[DFT-r2SCAN] Be3WN4 in P-43m: bulk modulus B = 198 GPa
[DFT-r2SCAN] BaIn2 in Imma: bulk modulus B = 35 GPa
[DFT-r2SCAN] LiMgSc5V2N8 in P3m1: bulk modulus B = 202 GPa
[r2SCAN+rVV10] strontium dicarbide-II in C2/c: bulk modulus B = 50 GPa
[r2SCAN+U] CaMn2O4 marokite: bulk modulus B = 127 GPa
[DFT-r2SCAN] Mn8Ni6ZnGaSb8 in F-43m: bulk modulus B = 97 GPa
[DFT-r2SCAN] Cd3CoFeCr7S16 in P63mc: bulk modulus B = 86 GPa
[r2SCAN+rVV10] double perovskite Sr2AlSbO6: bulk modulus B = 182 GPa
[DFT-r2SCAN] antiperovskite Mn3InN: bulk modulus B = 102 GPa
[r2SCAN+U+rVV10] NaCu2MnTc4O12 in Immm: bulk modulus B = 233 GPa
[r2SCAN+rVV10] CaPb3Se4 in Pm-3m: bulk modulus B = 54 GPa
[DFT-r2SCAN] Sr2LaTaO6 in Pc: bulk modulus B = 126 GPa
[DFT-r2SCAN] Heusler Pd2MnAl in Fm-3m: bulk modulus B = 154 GPa
[DFT-r2SCAN] Co6Ga5Ge in Cmmm: bulk modulus B = 187 GPa
[r2SCAN+U] BiV2O5 in P21/c: bulk modulus B = 133 GPa
[DFT-r2SCAN] C14 Ti2Ni3Si: bulk modulus B = 197 GPa
[DFT-r2SCAN] ZrMoBN in Cmcm: bulk modulus B = 289 GPa
[DFT-r2SCAN] Mg8NiIn2 in Immm: bulk modulus B = 47 GPa
[r2SCAN+rVV10] ZrAsTe in Immm: bulk modulus B = 71 GPa
[DFT-r2SCAN] FeB-type MnB in Pnma: bulk modulus B = 272 GPa
[DFT-r2SCAN] LuRu2Si2 in I4/mmm: bulk modulus B = 171 GPa
[DFT-r2SCAN] MgScZrN3 in Cmcm: bulk modulus B = 202 GPa
[DFT-r2SCAN] Be3P2 (triberyllium diphosphide) in P42/nmc: bulk modulus B = 95 GPa
[DFT-r2SCAN] CrNb6O4 in I4mm: bulk modulus B = 200 GPa
[DFT-r2SCAN] Hg2Ni2O7 in Fd-3m: bulk modulus B = 189 GPa
[DFT-r2SCAN] Mn2RhPt in Pmmm: bulk modulus B = 168 GPa
[DFT-r2SCAN] CaLaMgTaO6 in Pc: bulk modulus B = 154 GPa
[DFT-r2SCAN] RbK5Si6B18 in P-3m1: bulk modulus B = 97 GPa
[DFT-r2SCAN] NbMn3Os2 in C2/m: bulk modulus B = 183 GPa
[DFT-r2SCAN] LiCuP2N4 in I-4: bulk modulus B = 184 GPa
[r2SCAN+rVV10] C3HBN in P-3m1: bulk modulus B = 137 GPa
[DFT-r2SCAN] zircon-type YAsO4 in I41/amd: bulk modulus B = 140 GPa; vs lab value: bulk modulus 142 GPa (zircon, powder, 300 K, high-pressure XRD)